DFT results

## AsVSe4 [P-6m2, no. 187], lattice fixed to that of SbVSe4
LDA results
theoretical bandgap energy: 0.00 eV

## cubic boron arsenide [F-43m, no. 216]
r²SCAN+D3(BJ) results
atomic volume: 13.5 Å³ per atom
experiment: volume = 13.63 Å³/atom (diffraction)

## SnGeO4 [Cmmm, no. 65], under biaxial strain of +2% in the (001) plane
PBEsol results
atomic volume: 11.1 Å³ per atom

## TiTaNb2N4 [P3m1, no. 156], (0001) plane strained biaxially by +3%, remaining dimensions unchanged
r2SCAN results
theoretical bandgap energy: 0.00 eV